Formula, Symmetry, Case, Theory, Remark, Calculated electronic band gap [eV], expt.
(001) Ta₂TiO₆ surface, "P4₂/mnm, No. 136", 13.3 Å thick film, HSE06, -, 0.0, -
Ag2Cr2TiSe6, P-31m, "(10-10) surface, 5.4 Å film", PBEsol, -, 0.0, -
(101̄1) Mo₆Ni₇ surface, "R3̄m, No. 166", 12.1 Å thick film, r²SCAN+rVV10, -, 0.0, -
YMnAu₄, "P4/mmm, No. 123", -, LDA, -, 0.0, -
(001) LaTaO₄ surface, "I4₁/a, No. 88", 11.5 Å thick film, HSE06, -, 6.0, -
(110) Heusler TiPd₂In surface, -, 4.5 Å thick film, HISS+SOC, -, 0.0, -
(112̄0) BaPtAl₂ surface, "R3m, No. 160", 8.7 Å thick film, rMS-RPBEl, -, 0.0, -
Sc4PdIn3, P4/mmm, "(110) surface, 9.3 Å film", HSEsol, -, 0.0, -
(110) LiMoOsAl surface, "F4̄3m, No. 216", 4.3 Å thick film, r²SCAN+SOC, -, 0.0, -
(112̄0) Ca₂AgAuAs₂ surface, "P6̄m2, No. 187", 4.4 Å thick film, HSE12s, -, 1.0, -
ZnIn2S4, P63mc, "sheet, 2 layers", HSE06, "doubtful: the k-points may have missed a band edge, or a crossing of bands", 0.2, "ZnIn2S4 (hexagonal layered, P63mc): band gap 2.88 eV (few layers, 20 layers, optical absorption)"
(110) Mg₂NbPd₃ surface, "P4/mmm, No. 123", 4.1 Å thick film, HSE06, -, 0.0, -